CaGeCO in R3m | SevenNet-0 (machine-learned potential) (remark: doubtful: it relaxed to a cell whose proportions differ from the given one's by over 8%) | volume: 17.3 Å³ per atom
NiInSn intermetallic in F-43m | DFT-PBEsol | volume: 19.3 Å³ per atom
half-Heusler YNiBi in F-43m | DFT-PBE | volume: 22.8 Å³ per atom
monoclinic InSe in C2/m | PET-OMAD-S+D3(BJ) (machine-learned potential) | volume: 23.8 Å³ per atom
CaF2-type NiSi2 | DFT-PBEsol | volume: 13.1 Å³ per atom [measured: volume 13.17 Å³/atom (diffraction)]
Pt2CuAl intermetallic in P4/mmm, ε_[110] = +3%, uniaxial | DFT-PBE | volume: 14.3 Å³ per atom
hexagonal close-packed La | PET-MAD-S 1.6 (machine-learned potential) (remark: doubtful: it relaxed to a cell whose proportions differ from the given one's by over 8%) | volume: 36.7 Å³ per atom [measured: La (Fm-3m): volume 37.03 Å³/atom (diffraction)]
WMoSSe3 in P3m1, -0.8% uniaxial strain along [11-20] | GFN1-xTB (tight binding) | volume: 18.7 Å³ per atom
WCo2 in Fd-3m | DFT (LDA) (remark: doubtful) | volume: 11.3 Å³ per atom
CsCl-type CaHg | DFT-PBE | volume: 27.4 Å³ per atom
ordered Cd0.5Zn0.5Se0.5Te0.5 in P3m1 | Stillinger-Weber (force field) | volume: 28.1 Å³ per atom
sodium lanthanum titanium oxide (NaLaTi2O6) in Amm2 | rSCAN (remark: doubtful) | volume: 11.7 Å³ per atom